Q: What does rSCAN give for Zn2PbAs3 in Cm?
A: The average DOS within approximately ±0.2 eV of the Fermi level is 0.388 states/eV per atom.

Q: What does HSE06+D3 give for C8H4N2 in P21/c (at 1.5 GPa)?
A: The mean atomic volume is 10.3 Å³/atom.
In experiments on C8H4N2 (P21/c) at ambient pressure, the volume is 11.77 Å³/atom (293 K, diffraction).

Q: What does PET-OMAD-S (machine-learned potential) give for PbSn5Te6 in C2/m (remark: without LO-TO splitting)?
A: The highest optical phonon frequency at Γ is 124 cm-1.

Task: estimate the optB88-vdW result for CaLa2Zn6 in P6/mmm.
Answer: average DOS within approximately ±0.2 eV of the Fermi level 0.723 states/eV per atom

Q: What does MACE-MPA-0 (machine-learned potential) give for Ge3Sn4 in C2/m?
A: The enthalpy of formation is 0.17 eV/atom.

Task: estimate the DFT (r2SCAN) result for TaCo3 in P6_3/mmc.
Answer: reflectance at 589 nm 61.05 %, real refractive index (589 nm) 4.859, imaginary part of the refractive index at 589 nm 3.946, real refractive index (193 nm) 1.356 and imaginary part of the refractive index at 193 nm 2.717

Q: What does SOGGA11 give for Cu13Co2 in C2/m?
A: The average DOS within approximately ±0.4 eV of the Fermi level is 0.766 states/eV per atom, the spin polarisation of the electronic states near the Fermi level is -49.91 % and the largest on-site spin moment is 1.058 Bohr magnetons.

Task: estimate the SevenNet-0 (machine-learned potential) result for MgZrO3 in P4mm.
Answer: enthalpy of formation -2.75 eV/atom

Task: estimate the hybrid DFT (HSE06) result for aluminum arsenate (AlAsO4) in C222_1.
Answer: calculated band gap Eg 6.20 eV

Task: estimate the optPBE-vdW result for BaHfV2O8 in P-3m1 (remark: doubtful).
Answer: mh* (harmonic average over directions) 2.201 m₀

Task: estimate the DFT-PBEsol result for RbLiGeF6 in P312.
Answer: mean atomic volume 15.5 Å³/atom

Task: estimate the PBEsol+DMFT result for MgMnCu4Zn2 in P4/mmm (-1.5% biaxial strain in the (100) plane).
Answer: long-time d-shell moment in the paramagnet (maximum over sites) 3.271 Bohr magnetons and largest equal-time local magnetic moment of any d shell 3.438 Bohr magnetons